First-principles data

DFT (r2SCAN) gives Li2NiMn3O8 (space group P4332) a volumetric mass density of 4.50 g/cc, an energy above the lowest-energy combination of other phases of -22 meV atom⁻¹ and an atomization energy per atom of 4.93 eV per atom. hybrid DFT (HSE06) predicts that ThHf2O6 (space group P21/c) has a calculated direct gap Eg^dir of 5.82 eV. DFT (r2SCAN) gives hexagonal HoBeSi (holmium beryllium silicide) (space group P63/mmc) a volumetric mass density of 6.50 g/cc, an energy above the lowest-energy combination of other phases of -55 meV atom⁻¹ and a density of states at the Fermi level of 0.42 per eV per atom. DFT (r2SCAN) gives cubic intermetallic BaSmPt4 (space group F-43m) (face: (1 0 0)) an average surface energy of the equilibrium crystal shape of 0.99 J/m², a relative area of the most exposed facet family in the Wulff construction of 51 %, a flatness of the crystal's equilibrium form of 1, a crystal elongation from the Wulff construction of 1, a sphericity (Wulff construction) of 0.95 and a formation energy of a 5 nm nanoparticle of -0.782 eV per atom. RPBE predicts that a (0001) slab of hexagonal intermetallic HfTi12 (space group P63/m) (remark: on (0001), next to Hf) has a dissociation barrier of adsorbed H2O (RPBE) of 0.33 eV and a RPBE energy of the H2O dissociation transition state relative to the gas-phase molecule and clean surface of -0.35 eV. DFT (r2SCAN) gives rhombohedral Sr6Ag3Te8 (strontium silver telluride) (space group R-3m) a formation energy per atom of -1.42 eV per atom. DD-RSH-CAM gives tetragonal C2 F2 O5 (space group P41212) a calculated Eg^dir − Eg (DD-RSH-CAM) of 0.05 eV. In the lab, LaVO4 (P21/c) shows a volume of 13.91 Å³/atom (diffraction). DFT (r2SCAN) gives m-lanthanum orthovanadate a volume per atom of 13.9 Å^3/atom. r²SCAN+rVV10 predicts that monoclinic Cu2 Mg1 Se3 Si1 Te1 (space group Cm) has a volume per atom of 23.0 Å^3/atom. the study of adsorption in HSE06+D4 (starting from r²SCAN's structures) predicts that a (001) slab of monoclinic intermetallic Cu6AgAu5 (space group C2/m) has an adsorption energy of oxygen from HSE06 with the D4 dispersion correction of 1.91 eV, an adsorption energy E_ads of OH calculated using HSE06 with the D4 dispersion correction of 0.58 eV and an E_ads(O) − E_ads(OH) (HSE06+D4) of 1.33 eV. G0W0 with the Bethe-Salpeter equation (from r²SCAN) gives lithiowodginite (LiTa3O8) a lowest zero-momentum exciton energy EX (G0W0/BSE) of 4.85 eV. r²SCAN+rVV10 gives the (10-14) surface of FrLuO2 (space group R-3m) an E_surf of 0.39 J/m².